Calculated properties

SnGe3O4 (Pm)
functional: N12-SX
theoretical minimum vertical band gap: 2.466 eV

Cd3Mg2S4Se (#160)
functional: HSE06
remark: without LO-TO splitting
maximum zone-center phonon frequency (no LO-TO splitting): 376 cm^-1

O6Ra2SnZr (#225)
functional: HISS+SOC
volume: 14.6 Å³/atom

Ba2LaO6Ta (#12)
functional: HSE06
formation energy from the elements: -3.19 eV/atom

AlGaIn2P3Sb (#8), +2% biaxial strain in the (001) plane, other dimensions held
functional: HSE06
theoretical minimum vertical band gap: 0.873 eV
E_strain: 9.235 meV/atom
average in-plane stress (tensile positive): 2.836 GPa

KNa2Sb (#225)
functional: rSCAN
volume: 28.9 Å³/atom

NiAgIn4 (P4/mmm)
functional: BEEF-vdW
near-Fermi-level density of states (DOS, window half-width ≈ 0.2 eV): 0.446 states/eV per atom

AgAu3Pd6Sn2 (#8)
functional: HISS
theoretical band gap E_g: 0.00 eV

Br6KNaTe (#149)
functional: r2SCAN+D3(BJ)-ATM
ε_∞ (isotropic average): 3.457
directionally averaged long-wavelength refractive index: 1.859
signed birefringence (n_ε − n_ω): -0.052

ClCsKO2 (#8)
functional: MACE-MPA-0 (machine-learned potential)
volume: 29.2 Å³/atom

BaPbS2 (#6)
functional: PBEsol
formation energy from the elements: -1.35 eV/atom

Li2STe3Tl2 (#5), +1% biaxial strain in the (001) plane, other dimensions held
functional: DD-r2SCANH+SOC
theoretical minimum vertical band gap: 1.360 eV

Ca2MgO3 (#71)
functional: GW (G0W0@r2SCAN)
theoretical band gap E_g: 6.43 eV

Li2ScBiTe4 (P2/m), on the lattice of Li2YBiTe4
functional: PBEsol
minimum optical phonon frequency ω_min at the Γ point (imaginary modes negative): 31.21 cm^-1

C4GePb2Si2Sn (#1), -0.5% uniaxial strain along [001]
functional: HSE06
minimum optical phonon frequency ω_min at the Γ point (imaginary modes negative): 91.89 cm^-1

CuNbO3 (#12), +1.5% biaxial strain in the (100) plane
functional: PBEsol
theoretical minimum vertical band gap: 1.137 eV
observed: unstrained CuNbO3 (C2/m): smallest direct gap 2.09 eV (powder, diffuse reflectance)